According to r2SCAN+rVV10, AlGa2N3 [Fmm2] has an average volume per atom of 12.4 Å³ per atom.

According to PBE, InGaNAs [Pmm2] has an average volume per atom of 19.4 Å³ per atom.

According to PET-OMat-S (machine-learned potential), Fe3PdNi2 [C2/m] (+2% biaxial strain in the (001) plane) has an average volume per atom of 12.4 Å³ per atom.

At the PBEsol level, Ni3Ag3Sn2 [Pmm2] (+1% biaxial strain in the (010) plane, other dimensions held) shows a DOS within ~0.2 eV of EF of 0.625 states/eV per atom, an E_strain of 2.715 meV atom⁻¹ and a direction-averaged in-plane stress σip (positive for tension) of 2.821 GPa.

According to PBE, cubic double perovskite Ba2BiSbO6 (+1% uniaxial strain along [111]) has an average volume per atom of 16.4 Å³ per atom. Experimentally, unstrained Ba2BiSbO6 (Fm-3m) has a volume of 15.79 Å³/atom (diffraction).

At the PBE level, MgZnO2 [P3m1] (-2% biaxial strain in the (0001) plane) shows an average volume per atom of 12.0 Å³ per atom.

At the PBE+U level, NaAuO2 [C2/m] shows a lowest ω_opt(Γ) (< 0 if imaginary) of 125.0 cm⁻¹.

According to GFN1-xTB (tight binding), NbWS3Se [P3m1] (-1.6% biaxial strain in the (0001) plane) has an average volume per atom of 16.6 Å³ per atom.

At the rev-vdW-DF2 level, GaBNAs [P3m1] (at 1.5 GPa) shows an average volume per atom of 13.7 Å³ per atom.

According to optB88-vdW, Sc4SeTe5 [R-3m] has a theoretical VBM–CBM gap of 0.30 eV.

According to PBE+D3(BJ), Ga2S2Se [P-3m1] has a lowest ω_opt(Γ) (< 0 if imaginary) of -144.2 cm⁻¹.

According to PBEsol, Ti2ZrSnO8 [I-4] (+2.4% uniaxial strain along [001], other dimensions held) has an effective mass of electrons of 1.18 m_e.

At the PET-MAD-S 1.6 (machine-learned potential) level, SiGe2N4 [P21/m] (+4.5% shear strain between [001] and [010]) shows an E_strain of 6.105 meV atom⁻¹ and a shear stress of 3.743 GPa.

At the rigid-ion Morse (force field) level, rhombohedral BaTiO3 [R3m] (+1.6% biaxial strain in the (10-10) plane, other dimensions held) (remark: without LO-TO splitting) shows a highest Γ-point phonon frequency of 626 cm⁻¹. In experiments on unstrained BaTiO3 (R3m), the highest zone-centre phonon is 522 cm⁻¹ (single crystal, Raman scattering).

At the PBEsol level, Ba2CaWO6 [I4/m] (+1.2% biaxial strain in the (110) plane) (remark: without LO-TO splitting) shows a highest Γ-point phonon frequency of 802 cm⁻¹. When unstrained Ba2CaWO6 (I4/m) is measured, the highest zone-centre phonon is 834 cm⁻¹ (powder, Raman).

At the PBEsol level, Pb2ZrTiO6 [P4mm] (-3% uniaxial strain along [110]) (remark: without LO-TO splitting) shows a highest Γ-point phonon frequency of 789 cm⁻¹.

According to SCAN, ZrGeSiO6 [P2] has a theoretical minimum vertical band gap of 5.175 eV.

At the PET-OMat-S+D3(BJ) (machine-learned potential) level, cubic InN shows a Vickers hardness predicted by an empirical model of 8.236 GPa, a longitudinal wave velocity of the polycrystalline aggregate of 5.415 km s⁻¹, a polycrystalline shear wave velocity of 2.835 km s⁻¹ and a Debye temperature from elastic constants of 376.6 K. Experimentally, InN (P63mc) has a Vickers hardness of 11.2 GPa. Experimentally, InN (wurtzite, P63mc) has a Debye temperature of 660 K (calorimetric, calorimetry).

According to LDA, Ge2As2STe4 [R3m] (+1% biaxial strain in the (0001) plane) has an E_strain of 1.664 meV atom⁻¹ and a direction-averaged in-plane stress σip (positive for tension) of 1.039 GPa.

At the PET-OMat-S (machine-learned potential) level, HfTi2VO8 [P-4m2] (+2.4% biaxial strain in the (001) plane) shows an E_strain of 10.44 meV atom⁻¹ and a direction-averaged in-plane stress σip (positive for tension) of 5.307 GPa.

According to revPBE, Mn2NiAuAs2 [R3m] (on the lattice of Mn2NiAuSb2) has a DOS within ~0.2 eV of EF of 0.252 states/eV per atom, a spin polarisation in the vicinity of the Fermi level of 75.56 % and a largest on-site spin moment of 4.066 μ_B.

According to PBE+U, GdRh4Sn2Ge4 [I-42m] has a unit-cell edge length a of 6.909 Å and a lattice parameter c of 8.846 Å.

According to HSE06, Pb2SSe [P2/m] has a theoretical minimum vertical band gap of 0.712 eV. Experiment gives PbS0.5Se0.5 (alloy, Fm-3m) a band gap of 0.33 eV (300 K).

At the PBE+D3(BJ) level, In4S3Te3 [C2/m] shows an average volume per atom of 27.0 Å³ per atom.